kaolinite (Al2Si2O5(OH)4): theory against experiment

Debye temperature. Experiment gives 500 K (powder, calorimetric, adiabatic calorimetry). Calculations give 518 K with r²SCAN+rVV10.

Density. In the lab it is 2.6 g/cm³ (kaolinite, specific gravity), 2.5 g/cm³ (kaolin, powder, pigment, printed as specific gravity), 2.65 g/cm³ (kaolin) and 2.63 g/cm³ (kaolinite, 298 K). Calculations give 2.658 g/cm³ with r²SCAN+D3(BJ), 2.588 g/cm³ with derived from the RPA on the volume (on r²SCAN's orbitals), 2.65 g/cm³ with r²SCAN+rVV10 and 2.64 g/cm³ with r²SCAN+D4.

Longitudinal speed of sound. Experiment gives 5.51 km/s (kaolinite). Calculations give 6.37 km/s with r²SCAN+rVV10.